Calculated properties

Task: estimate the r2SCAN+rVV10 result for In1 Li1 S2 in Pna2_1.
Answer: bulk modulus 42 GPa

Q: What does r2SCAN+rVV10 give for Cs18O4Te3 in P21/m?
A: The computed band gap is 0.00 eV.

Task: estimate the r2SCAN result for Al2 Ca1 O12 Ta2 Zn3 in Pn-3.
Answer: energy of formation -2.74 eV per atom

Q: What does r2SCAN+rVV10 give for Ca3 O6 Pd1 Sn1 in C2/c?
A: The shear modulus is 48 GPa and the Young's modulus is 124 GPa.

As measured, P2 Sr1 Zn2 (P-3m1) has a band gap of 1.7 eV (powder, diffuse reflectance).
Task: estimate the DD-r2SCANH with spin-orbit coupling result for P2 Sr1 Zn2 in P-3m1.
Answer: computed band gap 1.62 eV

Q: What does r2SCAN give for the (110) Ge4 Ta1 Tc24 surface in I-43m?
A: The surface energy is 2.55 J/m².

Task: estimate the r2SCAN result for TlSr4O5 in I4/m.
Answer: net moment 0.00 μB per atom

Q: What does HSE06 give for N8 Sc6 W1 in R-3m?
A: The computed band gap is 1.63 eV.

Task: estimate the r2SCAN+rVV10 result for the (110) surface of Rb4NaVWO4F8 in Pmm2.
Answer: ionization potential 5.68 eV

Task: estimate the r2SCAN result for VO2(M1) in P2_1/c.
Answer: largest atomic moment 0.86 μB, magnetisation 0.40 T, size of the spin polarisation at Fermi level 100 % and lead of parallel spins over the best other order 55 meV per magnetic atom

Task: estimate the r2SCAN+rVV10 result for BaScSn in P4/nmm.
Answer: volume 33.9 Å³ per atom

Task: estimate the r2SCAN result for Ir2 Si2 Sm1 in I4/mmm.
Answer: bulk modulus 180 GPa